First-principles data

| Crystal | Space group | Theory | Remark | Result | expt. |
|---|---|---|---|---|---|
| MoS2: monolayer MoS2 with 1 Cl, 1 N and 1 H added, and 1 S removed, structure 7c8c3c | - | r²SCAN | - | E_rel (start = 0) -1.68 eV | - |
| Ta3Ba2Na2O10 | I4/mmm | r²SCAN | - | magnetization M 0.00 Bohr magnetons per atom | - |
| −1.5% strained Cu(111) at 200 Pa and 250 °C | - | RPBE | counted from water less hydrogen | energy of O* 1.13 eV | - |
| ZrSnS3 | Pnma | HSE | - | theoretical minimum direct band gap 1.52 eV | band gap 1.21 eV (powder, optical measurement) |